First-principles data

When Ti3MoAl2N2 [P3m1] is calculated with PBEsol, the phonon contribution to the basal-plane electrical resistivity at 300 K is 17.43 μΩ cm, the c-axis electron-phonon resistivity at 300 K is 112.8 μΩ cm, the λ_e-ph is 0.237 and the electron MFP at 300 K is 8.472 nm. When unstrained TiC (Fm-3m) is measured, the resistivity is 50 μΩ cm (293 K). When unstrained TiC (face-centred cubic, Fm-3m) is measured, the resistivity is 68 μΩ cm (298 K). We ran PBEsol on cubic titanium carbide (+1.2% biaxial strain in the (001) plane) and found that its phonon contribution to the basal-plane electrical resistivity at 300 K is 13.76 μΩ cm, its c-axis electron-phonon resistivity at 300 K is 13.08 μΩ cm, its λ_e-ph is 0.207 and its electron MFP at 300 K is 20.36 nm. Measurements on Ag (Fm-3m) at ambient pressure find a resistivity of 1.61 μΩ cm (bulk) and an electron–phonon coupling constant of 0.13 (recommended thermodynamic lambda). Measurements on Ag (fcc, Fm-3m) at ambient pressure find a resistivity of 1.6 μΩ cm (293 K). When 4H-Ag [P63/mmc] (at 5 GPa) is calculated with PBEsol, the phonon contribution to the basal-plane electrical resistivity at 300 K is 1.677 μΩ cm, the c-axis electron-phonon resistivity at 300 K is 1.549 μΩ cm, the λ_e-ph is 0.120 and the electron MFP at 300 K is 53.11 nm. When PtCu [No. 187] (on the lattice of AlCu) is calculated with r2SCAN, the phonon contribution to the basal-plane electrical resistivity at 300 K is 3.767 μΩ cm, the c-axis electron-phonon resistivity at 300 K is 10.12 μΩ cm, the λ_e-ph is 0.191 and the electron MFP at 300 K is 19.17 nm. In the lab, unstrained Ir (Fm-3m) shows a resistivity of 5.1 μΩ cm (295 K, residual resistivity subtracted) and an electron–phonon coupling constant of 0.33 (by McMillan's formula, from Tc and Debye temperature, assuming mu* = 0.13). In the lab, unstrained Ir (fcc, Fm-3m) shows a resistivity of 5.3 μΩ cm (273 K). We ran PBEsol on iridium (+3% biaxial strain in the (001) plane, other dimensions held) and found that its phonon contribution to the basal-plane electrical resistivity at 300 K is 6.127 μΩ cm, its c-axis electron-phonon resistivity at 300 K is 6.373 μΩ cm, its λ_e-ph is 0.498 and its electron MFP at 300 K is 6.610 nm. We ran PBEsol on TaRe [No. 129] and found that its phonon contribution to the basal-plane electrical resistivity at 300 K is 18.56 μΩ cm, its c-axis electron-phonon resistivity at 300 K is 28.70 μΩ cm, its λ_e-ph is 0.565 and its electron MFP at 300 K is 6.846 nm. When Nb2TaCN2 [P3m1] is calculated with r2SCAN, the phonon contribution to the basal-plane electrical resistivity at 300 K is 16.39 μΩ cm, the c-axis electron-phonon resistivity at 300 K is 95.81 μΩ cm, the λ_e-ph is 0.308 and the electron MFP at 300 K is 6.980 nm. When MoNbSi [P3m1] (on the lattice of TaNbSi) is calculated with r2SCAN, the phonon contribution to the basal-plane electrical resistivity at 300 K is 36.78 μΩ cm, the c-axis electron-phonon resistivity at 300 K is 42.74 μΩ cm, the λ_e-ph is 1.107 and the electron MFP at 300 K is 2.720 nm. Experimentally, unstrained Cu (Fm-3m) has a resistivity of 1.67 μΩ cm (293 K, bulk) and an electron–phonon coupling constant of 0.08 (femtosecond pump-probe reflectivity). Experimentally, unstrained Cu (fcc, Fm-3m) has a resistivity of 1.7 μΩ cm (298 K). When copper (-0.8% biaxial strain in the (001) plane) is calculated with r2SCAN, the phonon contribution to the basal-plane electrical resistivity at 300 K is 1.692 μΩ cm, the c-axis electron-phonon resistivity at 300 K is 1.685 μΩ cm, the λ_e-ph is 0.124 and the electron MFP at 300 K is 40.18 nm. We ran PBEsol on rock-salt lutetium monosulfide (-0.75% biaxial strain in the (001) plane) and found that its phonon contribution to the basal-plane electrical resistivity at 300 K is 18.74 μΩ cm, its c-axis electron-phonon resistivity at 300 K is 20.59 μΩ cm, its λ_e-ph is 0.691 and its electron MFP at 300 K is 4.788 nm. We ran PBEsol on Ti₃CN₂ [No. 139] and found that its phonon contribution to the basal-plane electrical resistivity at 300 K is 13.55 μΩ cm, its c-axis electron-phonon resistivity at 300 K is 17.28 μΩ cm, its λ_e-ph is 0.480 and its electron MFP at 300 K is 6.148 nm. When unstrained V (Im-3m) is measured, the resistivity is 20 μΩ cm (293 K) and the electron–phonon coupling constant is 0.82 (inversion of superconducting tunnelling spectra). When unstrained V (bcc, Im-3m) is measured, the resistivity is 19.6 μΩ cm (293 K). We ran r2SCAN on body-centered cubic vanadium (+0.5% biaxial strain in the (001) plane) (remark: doubtful) and found that its phonon contribution to the basal-plane electrical resistivity at 300 K is 30.52 μΩ cm, its c-axis electron-phonon resistivity at 300 K is 30.19 μΩ cm, its λ_e-ph is 1.852 and its electron MFP at 300 K is 1.341 nm. We ran PBEsol on famatinite Cu₃SbS₄ [No. 121] (remark: doubtful) and found that its phonon contribution to the basal-plane electrical resistivity at 300 K is 68.39 μΩ cm, its c-axis electron-phonon resistivity at 300 K is 105.1 μΩ cm, its λ_e-ph is 0.257 and its electron MFP at 300 K is 6.686 nm. As measured, TiAl (phase not stated) has a resistivity of 48.5 μΩ cm (fused sample). We ran r2SCAN on gamma titanium aluminide and found that its phonon contribution to the basal-plane electrical resistivity at 300 K is 14.52 μΩ cm, its c-axis electron-phonon resistivity at 300 K is 26.57 μΩ cm, its λ_e-ph is 0.384 and its electron MFP at 300 K is 6.109 nm. When HfZr₂CN₂ [No. 156] is calculated with r2SCAN, the phonon contribution to the basal-plane electrical resistivity at 300 K is 15.82 μΩ cm, the c-axis electron-phonon resistivity at 300 K is 16.30 μΩ cm, the λ_e-ph is 0.650 and the electron MFP at 300 K is 6.021 nm. When WSi [No. 187] is calculated with r2SCAN, the phonon contribution to the basal-plane electrical resistivity at 300 K is 19.19 μΩ cm, the c-axis electron-phonon resistivity at 300 K is 9.684 μΩ cm, the λ_e-ph is 0.224 and the electron MFP at 300 K is 13.48 nm. When 1T-lithium titanium disulfide [No. 164] is calculated with PBEsol, the phonon contribution to the basal-plane electrical resistivity at 300 K is 58.64 μΩ cm, the c-axis electron-phonon resistivity at 300 K is 209.7 μΩ cm, the λ_e-ph is 0.698 and the electron MFP at 300 K is 1.986 nm. When NbWCN [No. 156] is calculated with r2SCAN (remark: doubtful), the phonon contribution to the basal-plane electrical resistivity at 300 K is 23.00 μΩ cm, the c-axis electron-phonon resistivity at 300 K is 32.16 μΩ cm, the λ_e-ph is 0.097 and the electron MFP at 300 K is 26.08 nm. We ran PBEsol on Zr₃MoAl₂N₂ [No. 156] (on the lattice of Ti3MoAl2N2) and found that its phonon contribution to the basal-plane electrical resistivity at 300 K is 18.75 μΩ cm, its c-axis electron-phonon resistivity at 300 K is 190.8 μΩ cm, its λ_e-ph is 0.285 and its electron MFP at 300 K is 8.076 nm. Measurements on unstrained LaB6 (CaB6 type, Pm-3m) find a resistivity of 15 μΩ cm. Measurements on unstrained LaB6 (Pm-3m) find an electron–phonon coupling constant of 0.33 (by McMillan's formula, from superconducting transition temperature). Measurements on unstrained LaB6 (simple cubic, CsCl-type, Pm-3m) find a resistivity of 15 μΩ cm (293 K). When lanthanum hexaboride [No. 221] (+3% uniaxial strain along [001]) is calculated with PBEsol, the phonon contribution to the basal-plane electrical resistivity at 300 K is 8.204 μΩ cm, the c-axis electron-phonon resistivity at 300 K is 8.409 μΩ cm, the λ_e-ph is 0.241 and the electron MFP at 300 K is 20.29 nm. In experiments on Ti2CGe (211 MAX phase, P63/mmc) at ambient pressure, the resistivity is 30 μΩ cm (300 K). When Ti₂CGe MAX phase (at 6 GPa) is calculated with PBEsol, the phonon contribution to the basal-plane electrical resistivity at 300 K is 13.19 μΩ cm, the c-axis electron-phonon resistivity at 300 K is 14.96 μΩ cm, the λ_e-ph is 0.276 and the electron MFP at 300 K is 10.19 nm. As measured, TiAl3 (I4/mmm) has a resistivity of 20 μΩ cm (film, approximate value). We ran r2SCAN on D022 TiAl3 [I4/mmm] and found that its phonon contribution to the basal-plane electrical resistivity at 300 K is 9.359 μΩ cm, its c-axis electron-phonon resistivity at 300 K is 10.16 μΩ cm, its λ_e-ph is 0.170 and its electron MFP at 300 K is 15.88 nm. Experimentally, Li (Im-3m) has a resistivity of 8.55 μΩ cm (273 K, conductivity) and a resistivity of 8.55 μΩ cm (DC). Experimentally, Li (phase not stated) has an electron–phonon coupling constant of 0.4 (recommended thermodynamic lambda). When 9R lithium [No. 166] is calculated with PBEsol, the phonon contribution to the basal-plane electrical resistivity at 300 K is 10.44 μΩ cm, the c-axis electron-phonon resistivity at 300 K is 9.623 μΩ cm, the λ_e-ph is 0.378 and the electron MFP at 300 K is 10.25 nm. We ran PBEsol on tin monophosphide [No. 107] and found that its phonon contribution to the basal-plane electrical resistivity at 300 K is 5.612 μΩ cm, its c-axis electron-phonon resistivity at 300 K is 28.58 μΩ cm, its λ_e-ph is 0.357 and its electron MFP at 300 K is 15.95 nm.